At the rev-vdW-DF2 level, a sheet of Hf2SnS6 (C2/m) (1 layer) shows a harmonic average of the effective mass of holes over crystal directions of 0.410 mₑ.
According to HSE06, an isolated sheet of HfSSe (No. 156) (2L) has a calculated E_g^dir of 2.356 eV.
At the r2SCAN level, the (11-20) surface of Zn4S3Te (P3m1) (7.8 Å film) shows an EA of 3.22 eV.
According to PBE, SrLi4CTe (R3m) has a formation energy from the elements of -0.20 eV/atom.
According to LDA, Hg substituting for Al in ScGaAlInO6 (R3) (1 in 4) has a lattice constant a of 5.169 Å, a unit-cell parameter c of 13.76 Å, a mean dopant–neighbour distance over the 6 closest atoms of 2.214 Å and a change in average atomic volume of 3.437 %.
At the WC level, a Ga substitutional on Zn in ZnCdSSe (No. 156) (site fraction 1/9) (remark: doubtful) shows a total spin moment per cell of 0.500 μB and a largest single-site spin moment (m_max) of 0.145 μB.
At the rev-vdW-DF2 level, an isolated sheet of Ge4SSeTe2 (No. 6) (2L) (remark: doubtful) shows an ionisation energy of 4.76 eV.
According to PET-MAD-S 1.6 (machine-learned potential), vacancy-ordered double perovskite K2TiCl6 (Fm-3m) has a cell volume per atom of 26.3 Å³ per atom. As measured, K2TiCl6 (Fm-3m) has a volume of 26.08 Å³/atom (diffraction).
At the PBE+D4 level, the (11-20) surface of BaCa2S3 (P-3m1) (4.1 Å film) shows an ionisation energy of 4.70 eV.
According to r2SCAN+rVV10, NiPtGeSi (No. 11) has a density of states within about 0.2 eV of the Fermi energy of 0.341 states/eV per atom.
At the rev-vdW-DF2 level, a neutral Si-on-Sn antisite (next to 3 Ge and 1 Si) in Sn2GeSi (P3m1) (32-atom cell, from the pure elements) shows a formation enthalpy of 0.11 eV.
According to r2SCAN+rVV10, beta-TiCl3 (remark: doubtful) has a density of states within about 0.4 eV of the Fermi energy of 0.405 states/eV per atom.
At the PBEsol level, a B substitutional on Si (next to 1 C) in SnCSi6 (No. 111) (site fraction 1/24) shows a density of states within about 0.4 eV of the Fermi energy of 0.246 states/eV per atom.
At the PBE level, Be3MgO4 (No. 8) shows a G_H of 83.53 GPa and an E_Hill of 215.4 GPa.
According to r2SCAN, Ta substituting for Re in cubic ReO3 (Pm-3m) (1 in 8) has a lattice constant a of 3.764 Å, a mean dopant–neighbour distance over the 6 closest atoms of 1.936 Å and a change in average atomic volume of 1.446 %.
At the PBE level, VNbC2 (P-6m2) shows a density of states within about 0.4 eV of the Fermi energy of 0.742 states/eV per atom, a spin polarization around the Fermi energy of 3.37 % and a largest single-site spin moment (m_max) of 0.574 μB.
According to PBE, the (010) surface of tsumgallite (HGaO2) (4.5 Å thin film) (remark: doubtful: it includes the strain energy of another functional's geometry) has a surface energy γ of 1.22 J/m^2.
At the HSE03 level, MgHg2S2Se(100) (No. 119) (4.2 Å thin film) shows an ionisation energy of 5.99 eV.
At the r2SCAN level, a neutral Mo-on-Hf antisite (6-fold site) in HfMoN2 (P3) (36-atom cell) shows a mean radial shift ⟨Δr⟩ of the defect's first neighbours (negative if inward) of -0.045 Å and a max. displacement of host atoms of 0.058 Å.
At the r2SCAN level, F substituting for N (site 2 of 2) in TaNbN (P31m) (1 in 9) shows a ΔE_sub of 2.59 eV.
According to r2SCAN, LiAsSe2(110) (No. 12) (16.3 Å thin film) (remark: doubtful: it includes the strain energy of another functional's geometry) has a surface energy γ of 0.09 J/m^2.
At the MACE-MPA-0 (machine-learned potential) level, the (0001) surface of Ti (P6/mmm) (10.3 Å film) shows a surface energy γ of 2.39 J/m^2. In the lab, Ti (phase not stated) shows a mean surface energy of 1.7 J/m² (high temperature, printed temperature unit doubtful).
According to r2SCAN, the neutral Sb vacancy (3-fold site) in a sheet of Sb2Se3 (30-atom supercell) (remark: doubtful) has an E_vac − E_F of 5.42 eV.
At the PBEsol level, Nb substituting for Mo in Li2HfMoO6 (R3) (1 in 4) shows a lattice constant a of 5.156 Å, a unit-cell parameter c of 13.86 Å, a mean dopant–neighbour distance over the 6 closest atoms of 1.984 Å and a change in average atomic volume of 0.875 %.
At the PBE level, a Na substitutional on Zr in ordered Hf0.75Zr0.25C (No. 47) (site fraction 1/4) shows a ΔE_sub of 6.86 eV.
According to LDA, an isolated sheet of HfTaSe4 (No. 10) (number of layers: 1) has an E_vac − E_F of 5.10 eV.
According to PBE, a neutral Nb vacancy in GaNb4Se8 (F-43m) (26-atom cell) has a density of states within about 0.4 eV of the Fermi energy of 0.518 states/eV per atom.
At the r2SCAN level, Heusler MnCo2Ti(110) (4.1 Å thin film) (remark: doubtful) shows a density of states within about 0.2 eV of the Fermi energy of 0.931 states/eV per atom, a spin polarization around the Fermi energy of -48.38 % and a largest single-site spin moment (m_max) of 3.633 μB.
At the PBE level, the neutral Li interstitial in ordered Hf0.75Zr0.25O2 (No. 121) (24-atom supercell) (remark: doubtful) shows a largest single-site spin moment (m_max) of 0.612 μB.
At the HSE06@PBE level, Li3PS2Se2(110) (No. 42) (5.8 Å thin film) (remark: doubtful: the step to a band edge, which was taken from another method's bands, may not hold here) shows a calculated E_g^dir of 3.286 eV.
At the HSE06 level, an isolated sheet of Bi2AsSb3Se4Te5 (remark: doubtful: it includes the strain energy of another functional's geometry) shows a mixing energy relative to isostructural Bi3Sb3Se4Te5 and As3Sb3Se4Te5 sheets of 10.12 meV per atom.
According to PBEsol, GaAlBiScO6 (No. 146) has a polycrystalline transverse sound velocity of 3.378 km s⁻¹ and a Debye temperature derived from elastic moduli of 506.8 K.